According to PET-OMat-S (machine-learned potential), monoclinic Au<sub>8</sub>Cd<sub>3</sub> intermetallic [C2/m] has a compression modulus of 110 GPa.
According to HSE, tetragonal cesium niobium oxide Cs<sub>3</sub>NbO<sub>4</sub> [I-42m] has a compression modulus of 27 GPa.
At the PET-OMat-S (machine-learned potential) level, Mg4In3Sn [P4/mmm] shows a compression modulus of 42 GPa.
According to PET-OMat-S (machine-learned potential), Mg2Cu2Si3 [C2/m] has a compression modulus of 81 GPa.
According to PET-OMat-S (machine-learned potential), Mo3PtB4 [Pmmm] has a compression modulus of 276 GPa.
According to r²SCAN, orthorhombic Ag2 Ba1 Ge1 S4 [I222] has a compression modulus of 42 GPa.
According to r²SCAN+D3(BJ), orthorhombic hafnium selenide HfSe<sub>2</sub> [Pnma] has a compression modulus of 90 GPa.
At the r²SCAN level, triclinic Cs2 H2 S1 Se1 [P-1] (100% unlike-species pairs, P-1 ordering) shows a compression modulus of 11 GPa.
According to MACE-MPA-0 (machine-learned potential), monoclinic CuPdTi<sub>2</sub> intermetallic [Pm] has a compression modulus of 135 GPa.
According to PET-OMAD-S (machine-learned potential), tetragonal B1 Ga1 In2 N4 [I-42m] has a compression modulus of 180 GPa.
According to HSE, tetragonal magnesium cadmium telluride Mg<sub>2</sub>Cd<sub>3</sub>Te<sub>5</sub> [I-4m2] has a compression modulus of 38 GPa.
At the GGA-PBEsol level, half-Heusler ScNiSb shows a compression modulus of 116 GPa.
According to vdW-DF2, Be2Sn2P3Bi [C2] has a compression modulus of 53 GPa.
At the GGA-PBEsol level, orthorhombic rubidium mercury gallium telluride RbHg<sub>2</sub>GaTe<sub>4</sub> [I222] shows a compression modulus of 16 GPa.
According to SevenNet-0 (machine-learned potential), tetragonal barium aluminum hafnium oxide BaAl<sub>2</sub>HfO<sub>6</sub> [P4/mmm] has a compression modulus of 205 GPa.
According to GFN1-xTB (tight binding), cubic Cu [Fm-3m] has a compression modulus of 72 GPa. Experiment gives Cu (Fm-3m) a bulk modulus of 137 GPa.
According to SevenNet-0 (machine-learned potential), tetragonal Ba1 H1 Mg1 P1 [P4/nmm] has a compression modulus of 41 GPa.
According to CHGNet 0.3.0 (machine-learned potential), rhombohedral Ga1 Ni1 O6 Si2 [R3] has a compression modulus of 217 GPa.
At the PET-OMat-S (machine-learned potential) level, trigonal vanadium nickel phosphide V<sub>6</sub>NiP [P3] shows a compression modulus of 186 GPa.
At the r²SCAN+D3(BJ) level, triclinic C<sub>6</sub>H<sub>5</sub>ClN<sub>2</sub> [P-1] shows a compression modulus of 14 GPa.
At the PET-OMat-S (machine-learned potential) level, RbCoS2 [R-3m] shows a compression modulus of 62 GPa.
According to r²SCAN, tetragonal HgFeRh<sub>4</sub>Al<sub>2</sub> intermetallic [P4/mmm] has a compression modulus of 202 GPa.
At the MACE-MPA-0 (machine-learned potential) level, tetragonal La2 O2 P2 Pd1 Zn1 [P-4m2] shows a compression modulus of 87 GPa.
At the PET-OMat-S (machine-learned potential) level, tetragonal InTaNi<sub>2</sub> intermetallic [P4/mmm] shows a compression modulus of 142 GPa.